Simulation summary

LaSi in Cmcm
functional: r2SCAN+D3(BJ)
V/N: 25.3 Å³/atom
lab value: LaSi (Pnma): volume = 25.16 Å³/atom (diffraction)

InNbO4 in C2/c
functional: HSE06
V/N: 11.7 Å³/atom
lab value: InNbO4 (P2/c): volume = 11.96 Å³/atom (diffraction)